| formula | space group | system | measured | method | remark | result |
|---|---|---|---|---|---|---|
| Zr4GaN2 | P63/mmc | - | - | r2SCAN meta-GGA | - | volume per atom 16.3 A^3/atom |
| orthorhombic ordered MnCoGe$_{0.5}$Si$_{0.5}$ | No. 26 | - | - | r2SCAN meta-GGA | - | ρ 7.28 g/cm³; decomposition energy ΔE$_{d}$ (compound minus competing phases) 37 meV per atom; energy of cohesion 4.42 eV per atom; density of states at the Fermi level 0.15 per eV per atom |
| BiInTeO6 | P-31c | - | - | r2SCAN meta-GGA | - | volume per atom 13.8 A^3/atom |
| FeCoNi2 | P4/mmm | - | - | r2SCAN meta-GGA | - | largest site-resolved magnetic moment 3.04 μB; spontaneous magnetization 1.60 T; magnitude of the spin polarisation P at the Fermi energy 54 %; E(lowest non-FM order) − E(FM) 127 meV per magnetic atom |
| orthorhombic Ca$_{3}$Mn$_{2}$O$_{7}$ (calcium manganese oxide) | No. 36 | - | - | r2SCAN+U | - | ΔH$_{f}$ -2.68 eV per atom |
| tetragonal Nb$_{4}$GaB (niobium gallium boride) | No. 124 | - | - | DFT (PBEsol) | - | magnetic moment per atom 0.00 Bohr magnetons per atom |
| tetragonal intermetallic Mn$_{3}$Pt | No. 115 | - | Mn3Pt (Pm-3m): volume = 14.08 Å³/atom (diffraction) | r2SCAN meta-GGA | - | volume per atom 14.6 A^3/atom |
| orthorhombic Ta$_{2}$Ge (tantalum germanide) | No. 62 | (210) face | - | r2SCAN meta-GGA | - | DFT-r2SCAN adsorption energy of atomic hydrogen -1.16 eV; DFT-r2SCAN adsorption energy of atomic sulfur -3.26 eV; E$_{ads}$(H) − E$_{ads}$(S) (r2SCAN) 2.10 eV |
| Li2CN2 | I4/mmm | - | - | r2SCAN+rVV10 | - | smallest vertical gap to the next band up among states near the conduction band edge 1.83 eV; electron effective mass in the lightest direction 0.54 m_e; electron effective mass in the heaviest direction 2.61 m_e; energy separation between the CBM and the opposite-spin conduction band edge 0.00 eV; energy separation to the next conduction band at the CBM 1.92 eV; smallest separation ΔE$_{min}$ to the next band for near-edge hole states 0.00 eV |
| monoclinic Ba$_{5}$Bi$_{5}$O$_{13}$ (barium bismuth oxide) | No. 5 | - | - | r2SCAN meta-GGA | - | volume per atom 18.3 A^3/atom |
| YZr4N4 | C2/m | (31-2) surface | - | r2SCAN meta-GGA | on (31−2), next to Zr | kinetic barrier to dissociative adsorption of H$_{2}$ gas with the r2SCAN meta-GGA 0.19 eV; r2SCAN activation energy for dissociation of adsorbed H$_{2}$ 0.35 eV; transition-state energy E$_{TS}$ for dissociative adsorption of H$_{2}$ (r²SCAN) 0.19 eV; final-state energy for H$_{2}$ dissociation onto adjacent sites (r2SCAN) -1.16 eV |
| monoclinic Sr$_{5}$La$_{6}$Nb$_{4}$O$_{24}$ (strontium lanthanum niobium oxide) | No. 15 | (001) face | - | r2SCAN meta-GGA | - | surface formation energy 1.02 J/m2 |